DFT results

r2SCAN predicts that CoMnGe (space group P6_3mc) has a mean atomic volume of 12.8 Å³/atom.

r2SCAN+D4 gives AsH4Cl2P (space group P1) a mean atomic volume of 17.4 Å³/atom.

r2SCAN+rVV10 gives Mn7Sb8 (space group P-3m1) a mean atomic volume of 21.9 Å³/atom.

r2SCAN+rVV10 predicts that beta-zirconium diiodide has a mean atomic volume of 32.2 Å³/atom. In experiments on it, the volume is 31.73 Å³/atom (diffraction).